[PET-OMat-S (machine-learned potential)] Rb2SBr4 (I4/mmm) (remark: without LO-TO splitting): highest Γ-point phonon frequency = 208 cm⁻¹
[optB88-vdW] CaHfN2 (P4/nmm) (remark: without LO-TO splitting): highest Γ-point phonon frequency = 743 cm⁻¹
[MACE-MPA-0 (machine-learned potential)] TlCuO2 (R-3m) (remark: without LO-TO splitting): highest Γ-point phonon frequency = 515 cm⁻¹
[DFT (PBEsol)] Ti2PbCaO6 (Pmm2) (remark: without LO-TO splitting): highest Γ-point phonon frequency = 749 cm⁻¹
[DFT (PBEsol)] 6H-SiC, +1% equibiaxial strain in (10-10), other strain components zero (remark: without LO-TO splitting): highest Γ-point phonon frequency = 910 cm⁻¹; vs observed: unstrained SiC (3-layer polytype, F-43m): highest zone-centre phonon = 795 cm⁻¹ (Raman)
[DFT (r2SCAN)] SnCd2GeP4 (I-4) (remark: without LO-TO splitting): highest Γ-point phonon frequency = 366 cm⁻¹
[PET-OMAD-S (machine-learned potential)] In2CuAsTe2 (I-4m2) (remark: without LO-TO splitting): highest Γ-point phonon frequency = 206 cm⁻¹
[DFT (r2SCAN)] kesterite ZnAg2SiS4 (remark: without LO-TO splitting): highest Γ-point phonon frequency = 496 cm⁻¹
[DFT (PBEsol)] Al4PAs2Sb (P-42m) (remark: without LO-TO splitting): highest Γ-point phonon frequency = 388 cm⁻¹
[DFT (PBEsol)] Ba2Ag2SeTeF2 (P4mm), +3% biaxial strain in the (100) plane (remark: without LO-TO splitting): highest Γ-point phonon frequency = 242 cm⁻¹
[HISS] BaAg3Ge (I4mm) (remark: without LO-TO splitting): highest Γ-point phonon frequency = 194 cm⁻¹
[DFT (PBEsol)] InPS2Se2 (C2) (remark: without LO-TO splitting): highest Γ-point phonon frequency = 532 cm⁻¹
[HSE06+D3] CO2 (P4_2/mnm) (remark: without LO-TO splitting): highest Γ-point phonon frequency = 2431 cm⁻¹; vs observed: CO2 (alpha-CO2 (cubic), Pa-3): highest zone-centre phonon = 2344 cm⁻¹ (film, 65 K, infrared transmission spectroscopy)
[DFT (PBEsol)] B3N2P (C222), at 3 GPa (remark: without LO-TO splitting): highest Γ-point phonon frequency = 1099 cm⁻¹
[hybrid DFT (HSE06)] Sc2CuO (R3m), +3% (0001) biaxial strain (remark: without LO-TO splitting): highest Γ-point phonon frequency = 315 cm⁻¹
[PET-MAD-S 1.6 (machine-learned potential)] Cu2Ge (Fm-3m) (remark: without LO-TO splitting): highest Γ-point phonon frequency = 226 cm⁻¹
[DFT (PBEsol)] ZnPd2Y3 (P4/mmm) (remark: without LO-TO splitting): highest Γ-point phonon frequency = 176 cm⁻¹
[DFT (r2SCAN)] LiNbO3-type ZnGeO3, +1% [11-20] uniaxial strain (remark: without LO-TO splitting): highest Γ-point phonon frequency = 746 cm⁻¹
[DFT (PBEsol)] MoTa2N3 (R32), -1% [0001] uniaxial strain (remark: without LO-TO splitting): highest Γ-point phonon frequency = 581 cm⁻¹
[DFT (r2SCAN)] In3Ga2P3As2 (Imm2), -1% biaxial strain in the (001) plane (remark: without LO-TO splitting): highest Γ-point phonon frequency = 351 cm⁻¹
[DFT (r2SCAN)] CaIr2SiPb (I4mm), in the unit cell of CaIr2SiGe (remark: without LO-TO splitting): highest Γ-point phonon frequency = 478 cm⁻¹
[DFT (r2SCAN)] RhBaO6I (P312) (remark: without LO-TO splitting): highest Γ-point phonon frequency = 664 cm⁻¹
[DFT (r2SCAN)] MnOsAl (P4/nmm), -2% uniaxial strain along [100] (remark: without LO-TO splitting): highest Γ-point phonon frequency = 392 cm⁻¹
[DFT (PBEsol)] CuGeSbTe (R3m), in the unit cell of CuGeAsTe (remark: without LO-TO splitting): highest Γ-point phonon frequency = 265 cm⁻¹
[SG4] Si (Ia-3) (remark: without LO-TO splitting): highest Γ-point phonon frequency = 478 cm⁻¹; vs observed: Si (diamond cubic, Fd-3m): highest zone-centre phonon = 520 cm⁻¹ (single crystal, micro-Raman)
[DFT (PBEsol)] RuAuCaSi2 (I-4m2) (remark: without LO-TO splitting): highest Γ-point phonon frequency = 450 cm⁻¹
[DFT (PBEsol)] B-Ta2O5, under an applied pressure of 3 GPa (remark: without LO-TO splitting): highest Γ-point phonon frequency = 950 cm⁻¹
[DFT (r2SCAN)] CuAgSrGe2 (I-4m2) (remark: without LO-TO splitting): highest Γ-point phonon frequency = 206 cm⁻¹
[DFT (r2SCAN)] MoC (Cmcm), under an applied pressure of 4 GPa (remark: without LO-TO splitting): highest Γ-point phonon frequency = 544 cm⁻¹
[PET-OMat-S (machine-learned potential)] GaIn3Ca2Te8 (Pm) (remark: without LO-TO splitting): highest Γ-point phonon frequency = 204 cm⁻¹
[DFT (r2SCAN)] MnSiAl (P42/mmc) (remark: doubtful; without LO-TO splitting): highest Γ-point phonon frequency = 443 cm⁻¹
[SOGGA] ordered AuCd0.5Zn0.5 (P4/mmm) (remark: without LO-TO splitting): highest Γ-point phonon frequency = 165 cm⁻¹